* β-cristobalite silicon dioxide (I4̄2d), +2.25% (001) biaxial strain: DFT (PBEsol) VRH shear modulus G 28.17 GPa, Young's modulus (Voigt–Reuss–Hill average) 59.13 GPa, elastic modulus C11 87.59 GPa, elastic modulus C12 -43.56 GPa, elastic modulus C13 11.38 GPa [expt.: unstrained SiO2 (amorphous): Young's modulus = 73 GPa (bulk); unstrained SiO2 (amorphous, fused quartz): shear modulus = 31 GPa (293 K)]
* zinc-blende BeSe (F-43m): DFT-LDA VRH shear modulus G 56.14 GPa, Young's modulus (Voigt–Reuss–Hill average) 137.6 GPa, elastic modulus C11 137.3 GPa, elastic modulus C12 56.84 GPa, elastic modulus C44 70.17 GPa
* ordered Cs₀.₂₅Na₀.₇₅F (Pm3̄m): DFT (PBEsol) VRH shear modulus G 17.24 GPa, Young's modulus (Voigt–Reuss–Hill average) 44.34 GPa, frequency of the highest optical mode at Γ in the computed cell 338.6 cm⁻¹, isotropic Poisson ratio (VRH) 0.286, longitudinal sound speed in the polycrystalline material 4.246 km/s, speed of sound (shear waves, polycrystal) 2.324 km/s
* CuAlSe2 (R-3m): SevenNet-l3i5 (machine-learned potential) VRH shear modulus G 17.90 GPa, Young's modulus (Voigt–Reuss–Hill average) 48.97 GPa, elastic modulus C11 81.08 GPa, elastic modulus C12 32.09 GPa, elastic modulus C13 41.67 GPa, elastic modulus C33 218.1 GPa
* AlB2-type niobium diboride: DFT (PBEsol) VRH shear modulus G 224.9 GPa, Young's modulus (Voigt–Reuss–Hill average) 540.6 GPa, elastic modulus C11 629.7 GPa, elastic modulus C12 113.2 GPa, elastic modulus C13 193.3 GPa, elastic modulus C33 468.4 GPa [expt.: Young's modulus = 630 GPa]
* ordered Rb₀.₂₅Na₀.₇₅Br (Pm3̄m): PET-OMAD-S (machine-learned potential) VRH shear modulus G 9.80 GPa, Young's modulus (Voigt–Reuss–Hill average) 25.09 GPa, frequency of the highest optical mode at Γ in the computed cell 162.8 cm⁻¹, energy relative to the composition-weighted average of NaBr and RbBr in their Fm3̄m forms 67.91 meV/atom, isotropic Poisson ratio (VRH) 0.281, longitudinal sound speed in the polycrystalline material 3.175 km/s
* 2H-tin(IV) sulfide, at 3 gigapascals: PBE+D3(BJ) VRH shear modulus G 31.44 GPa, Young's modulus (Voigt–Reuss–Hill average) 80.17 GPa, elastic modulus C11 147.5 GPa, elastic modulus C12 45.27 GPa, elastic modulus C13 34.29 GPa
* ordered Mg₀.₅Zn₀.₅O (P3m1): PET-OMAD-S (machine-learned potential) VRH shear modulus G 40.64 GPa, Young's modulus (Voigt–Reuss–Hill average) 110.3 GPa, elastic modulus C11 193.8 GPa, elastic modulus C12 111.8 GPa, elastic modulus C13 96.91 GPa, elastic modulus C33 165.2 GPa
* C49 TiSi2 (Cmcm): PET-OMAD-S (machine-learned potential) VRH shear modulus G 99.31 GPa, Young's modulus (Voigt–Reuss–Hill average) 238.4 GPa, ΔE relative to Fddd 1.41 meV/atom, isotropic Poisson ratio (VRH) 0.200, longitudinal sound speed in the polycrystalline material 8.002 km/s, speed of sound (shear waves, polycrystal) 4.899 km/s [expt.: TiSi2 (C49, Cmcm): Young's modulus = 142 GPa (film, wafer curvature); TiSi2 (Cmcm): Poisson's ratio = 0.27 (film, substrate curvature and X-ray diffraction); TiSi2 (Fddd): shear modulus = 116.9 GPa (single crystal, Hill average of Nakamura's measured elastic constants), longitudinal speed of sound = 8.63 km/s (at room temperature, from the elastic constants, on a single crystal), transverse speed of sound = 5.34 km/s (at room temperature, from the elastic constants, on a single crystal)]
* LiRbSe (P4/nmm): PET-OMAD-S (machine-learned potential) VRH shear modulus G 14.48 GPa, Young's modulus (Voigt–Reuss–Hill average) 35.88 GPa, elastic modulus C11 46.50 GPa, elastic modulus C12 10.85 GPa, elastic modulus C13 14.60 GPa, elastic modulus C33 33.88 GPa
* BiLa₄Sb₃ (Pm3̄m): DFT (PBEsol) VRH shear modulus G 30.33 GPa, Young's modulus (Voigt–Reuss–Hill average) 77.15 GPa, frequency of the highest optical mode at Γ in the computed cell 133.8 cm⁻¹, energy relative to the composition-weighted average of LaSb and LaBi in their Fm3̄m forms 2.328 meV/atom, isotropic Poisson ratio (VRH) 0.272, longitudinal sound speed in the polycrystalline material 3.743 km/s
* CuAgAl2S4 (I-4): PET-OMAD-S (machine-learned potential) VRH shear modulus G 24.53 GPa, Young's modulus (Voigt–Reuss–Hill average) 66.76 GPa, frequency of the highest optical mode at Γ in the computed cell 442.0 cm⁻¹, energy relative to the composition-weighted average of CuAlS₂ and AgAlS₂ in their I4̄2d forms 10.49 meV/atom, isotropic Poisson ratio (VRH) 0.361, longitudinal sound speed in the polycrystalline material 5.444 km/s